{"compound": "3R-MoS2", "system": "2D sheet, thickness of 3 layers", "experimental value": "MoS2 (2H monolayer, P63/mmc): ionisation energy = 6.02 eV (monolayer, UPS)", "method": "PBE+D2", "remark": "doubtful", "ionization energy [eV]": 5.17}
{"compound": "InBr", "space_group": "Cmcm", "system": "Zn_{In} center, 1 in every 12 substituted", "method": "MACE-MPA-0 (machine-learned potential)", "remark": "doubtful: it relaxed to a cell whose proportions differ from the given one's by over 8%", "ΔE_sub [eV]": 1.03}